Calculated properties

We ran hybrid DFT (HSE06) on rhombohedral yttrium indium selenide (YInSe₂) (R3m) and found that its calculated E_g (direct) is 2.337 eV and its hole effective mass m_h* harmonically averaged over directions is 0.238 m0. When monoclinic C₃Mg₂N₆Zn (C2/m) (at 16 GPa) is calculated with HISS+SOC, the calculated E_g (direct) is 5.683 eV. We ran DD-r2SCANH on CsBr2 (C2/m) and found that its calculated E_g (direct) is 4.029 eV. We ran vdW-DF-cx on diamond-cubic germanium (at 3 GPa) and found that its calculated E_g (direct) is 0.256 eV. We ran B3PW91 on monoclinic lutetium tungsten nitride (LuWN₃) (P2₁/m) and found that its calculated E_g (direct) is 2.515 eV. We ran hybrid DFT (HSE06) on hexagonal calcium silver phosphide (CaAgP) (P6₃/mmc) and found that its calculated E_g (direct) is 0.863 eV. We ran DFT (PBEsol) on hexagonal ZnTe (zinc telluride) (P6₄22) (-2.4% uniaxial strain along [1-100], other dimensions held) and found that its calculated E_g (direct) is 0.668 eV. Experiment gives unstrained ZnTe (cubic, F-43m) a band gap of 2.26 eV (300 K). We ran r2SCAN+D3(BJ) on cubic MgTiF₆ (magnesium hexafluorotitanate) (Fm3̄m) and found that its calculated E_g (direct) is 5.204 eV. When tetragonal indium gallium phosphide (In₃GaP₄) (P4̄m2) is calculated with DFT (r2SCAN), the calculated E_g (direct) is 1.158 eV. Experimentally, In0.75Ga0.25P (P63mc) has a band gap of 1.6 eV (nanostructure, 10 K, photoluminescence assigned to band-to-band emission). We ran TASK on rhombohedral CSSc₂ (R3m) (-1% biaxial strain in the (0001) plane) and found that its calculated E_g (direct) is 1.168 eV. When orthorhombic yttrium scandium gallium nitride (Y₂ScGaN₄) (Pmmm) (on the lattice of Y2ScInN4) is calculated with r2SCAN+SOC, the calculated E_g (direct) is 0.698 eV. We ran DD-PBE0 on rhombohedral C₂O₆SrZn (R3̄) and found that its calculated E_g (direct) is 8.742 eV. When rhombohedral S₂Sb₂SnTe₂ (R3m) is calculated with sX-LDA (remark: doubtful: the gap is so narrow that the bands may be crossed or inverted), the calculated E_g (direct) is 0.164 eV. When rhombohedral calcium bismuth zirconium oxide (CaBi₂ZrO₆) (R3) (at 6 GPa) is calculated with GLLB-SC, the calculated E_g (direct) is 5.370 eV. We ran hybrid DFT (HSE06) on SnSiO4 (Cmmm) (-3% biaxial strain in the (001) plane) and found that its calculated E_g (direct) is 4.672 eV. We ran HISS on tetragonal rubidium gold iodide (Rb₅AuI₄) (I4/mmm) and found that its calculated E_g (direct) is 3.546 eV. We ran SCAN on tetragonal Al₃AsP₂ (I4̄m2) and found that its calculated E_g (direct) is 2.203 eV. We ran DD-PBE0 on Mg3Hf2TiIr3Al3 (Imm2) (-0.75% biaxial strain in the (001) plane) and found that its calculated E_g (direct) is 1.553 eV. When monoclinic CdHg₂In₃S₃Sb₃ (Cm) is calculated with hybrid DFT (HSE06), the calculated E_g (direct) is 0.360 eV. We ran hybrid DFT (HSE06) on tetragonal barium titanium nitride (BaTiN₂) (P4/nmm) and found that its calculated E_g (direct) is 1.944 eV. We ran GW (G0W0@HSE06) on monoclinic CdHgS₃SeZn₂ (Pm) (+2.4% biaxial strain in the (001) plane) and found that its calculated E_g (direct) is 1.787 eV. When monoclinic HfSe₂Te₂Zr (Cm) (+3% biaxial strain in the (100) plane, other dimensions held) is calculated with optPBE-vdW, the calculated E_g (direct) is 0.155 eV. When trigonal scandium indium gallium oxide (Sc₂InGaO₆) (P3̄m1) (-1% uniaxial strain along [0001]) is calculated with hybrid DFT (HSE06), the calculated E_g (direct) is 3.750 eV, the strain energy is 0.965 meV per atom and the applied uniaxial stress (σ > 0 for tension) is -2.484 GPa. We ran DFT (r2SCAN) on MgY2SiO6 (I4/m) (on the lattice of MgLa2SiO6) and found that its calculated E_g (direct) is 4.167 eV. We ran r2SCAN+rVV10 on 1T-hafnium diselenide (+1.5% biaxial strain in the (0001) plane) and found that its calculated E_g (direct) is 1.675 eV. Experiment gives unstrained HfSe2 (1T, P-3m1) a smallest direct gap of 2.02 eV (reflectivity). When alpha-carbon monoxide (P2₁3) (at 0.5 GPa) is calculated with r2SCAN+D3(BJ)-ATM, the calculated E_g (direct) is 6.374 eV. When orthorhombic Sr₂PbO₄ (strontium orthoplumbate) (Pbam) is calculated with evGW0@r2SCAN, the calculated E_g (direct) is 2.817 eV. In the lab, it shows an optical gap of 1.75 eV (roughly, at room temperature, by diffuse reflectance, on a powder). When monoclinic thallium tin zinc telluride (Tl₂SnZn₂Te₄) (C2/m) is calculated with mBJ, the calculated E_g (direct) is 1.252 eV. When orthorhombic cadmium mercury zinc telluride (Cd₂HgZnTe₄) (Pmm2) is calculated with hybrid DFT (HSE06), the calculated E_g (direct) is 1.127 eV. When Au2ZnSiSe2S2 (C2) is calculated with hybrid DFT (HSE06) (remark: doubtful: it relaxed to a cell whose proportions differ from the given one's by over 8%), the calculated E_g (direct) is 2.906 eV, the hole effective mass m_h* harmonically averaged over directions is 0.802 m0, the VRH shear modulus G is 16.76 GPa, the modulus of elasticity (Hill average) is 43.41 GPa, the Voigt-Reuss-Hill Poisson ratio ν_VRH is 0.295 and the longitudinal sound speed in the polycrystalline material is 3.024 km/s. When tetragonal thallium calcium fluoride (Tl₂CaF₄) (I4/mmm) is calculated with hybrid DFT (HSE06), the calculated E_g (direct) is 5.177 eV. We ran PBEsol+D3(BJ) on orthorhombic cesium gold telluride (CsAuTe) (Cmcm) and found that its calculated E_g (direct) is 1.599 eV.